Computed values

Crystal; Space group; System; Theory; Remark; Volume [Å³ per atom]; experiment
TaP; #109; (100) in-plane biaxial strain of +1.5%; MACE-MPA-0 (machine-learned potential); -; 16; -
AlCu5Mn; #123; -; DFT-HSE06; not the ground state; 14; -
Pd8PtCa3; #166; -; TM; -; 18; -
TaNbW6; P4/mmm; -; DFT-r2SCAN; -; 16; -
Ti5ScN6; #12; at 2 gigapascals; PET-MAD-S 1.6 (machine-learned potential); -; 10; -
CoZrHf2; #36; -1.6% axial strain in the [100] direction; PET-MAD-S 1.6 (machine-learned potential); -; 19; -
Ir2La2MgLiSi4; #21; -; DFT-r2SCAN; -; 18; -
SnTlFe6; #123; ferromagnetic; DFT-PBEsol; -; 13; -
TaMoN2; Pmma; -; HSEsol+SOC; -; 10; -
Ag2CeK2S4; #12; -4.5% axial strain in the [001] direction; DFT-r2SCAN; -; 24; -
Hg2CdMg2Te5; #21; -; DFT-PBEsol; -; 34; -
HgCs2F6; #225; -; MS0; -; 21; -
C3H9ClSi; P21/m; -; rVV10; doubtful: two programs disagree under rVV10; 11; volume = 11.72 Å³/atom (157 K, diffraction)
AuAsF4; Pmn21; -; DFT-PBEsol; -; 15; -
Fe2MnSiGe; #6; -; DFT-PBEsol; -; 12; -
CaRuCuSi2; F222; F222 order; MACE-MPA-0 (machine-learned potential); -; 17; -
C8H6CrSe4; #2; -; r2SCAN+rVV10; -; 16; -
In3As2Sb; #71; (001) in-plane biaxial strain of +2%; DFT-r2SCAN; -; 25; -
BaSi2; P4332; -; DFT (LDA); -; 24; BaSi2 (P-3m1): volume = 25.20 Å³/atom (diffraction)
Zn5MgSe6; #155; -; DFT-PBEsol; -; 23; -
Au2MgF12; #115; at 2 gigapascals; r2SCAN+D3(BJ); -; 14; -
NiCo6In; P4/mmm; -; DFT (LDA); -; 11; -
Lu3O4At; #123; -; PET-MAD-S 1.6 (machine-learned potential); -; 17; -
NbGaO4; #30; -; DFT-r2SCAN; -; 11; NbGaO4 (C2): volume = 12.59 Å³/atom (diffraction)